First-principles data

formula, symmetry, system, method, remark, result, lab value
C18H8N4O2, C2/m, at 1 GPa, HSE06+D3(BJ), -, lowest zone-center optical phonon frequency (negative if imaginary) 54.65 cm^-1, -
Co4FePt, P6/mmm, "+1.5% shear, axes [0001] and [11-20]", GGA-PBEsol, -, DOS within ~0.2 eV of E_F 0.800 states/eV per atom; spin polarisation in the vicinity of the Fermi level -65.87 %; largest local spin magnetic moment μ_spin 2.677 Bohr magnetons; ΔE vs. the undeformed cell 0.432 meV/atom; shear stress τ 0.807 GPa, -
ThCr2Si2-type Co2P2Sm, -, uniaxial strain ε = -0.8% along [001], GGA-PBEsol, -, mean transverse normal strain 0.198 %, -
AuCu2In2, I4mm, -, PET-OMat-S (machine-learned potential), without LO-TO splitting, highest optical phonon frequency at Γ 174 cm^-1, -
B12Zr, Fm-3m, -, GGA-PBEsol, without LO-TO splitting, highest optical phonon frequency at Γ 1101 cm^-1, "highest zone-centre phonon = 1090 cm⁻¹ (single crystal, polarised Raman scattering)"
GeO2, P2_1/c, -, HSE, -, calculated lowest direct band-gap energy E_dir 5.020 eV, "GeO2 (rutile, P42/mnm): band gap = 4.68 eV (10 K, optical absorption)"
Rb2AgBr7, I4/mmm, -, vdW-DF-C09, -, conduction-band effective mass 0.24 mₑ, -
Cu3HgTe4, P-43m, -, r²SCAN, -, calculated energy gap 0.0 eV, -
NiRuSi, P4/nmm, -, optB88-vdW, doubtful: it includes the strain energy of another functional's geometry, formation energy -0.3 eV/atom, -
BiGaO6Te, P312, -, PET-OMAD-S+D3(BJ) (machine-learned potential), without LO-TO splitting, highest optical phonon frequency at Γ 682 cm^-1, -
CsNa2VO4, I-42m, -, optB88-vdW, -, calculated energy gap 3.4 eV, -
Ge2NpPt2, I4/mmm, -, LDA, not the ground state, total magnetic moment per atom 0.8 Bohr magnetons per atom, -
Hg7S6Te, R-3m, -, PET-MAD-S 1.6 (machine-learned potential), -, formation energy -0.1 eV/atom, -
Rh2ZnCoBi8, I4/mmm, -, GGA-PBEsol, -, DOS within ~0.4 eV of E_F 0.529 states/eV per atom, -
Cu7Rh, P-6m2, at 10 GPa, GFN1-xTB (tight binding), -, V/N 14 A^3/atom, -
trirutile O6Ta2V, -, "biaxial ε_∥ = +1%, (100) plane", mBEEF, not the ground state, largest local spin magnetic moment μ_spin 2.535 Bohr magnetons; ΔE vs. the undeformed cell 2.143 meV/atom; mean in-plane stress (negative in compression) 2.998 GPa, -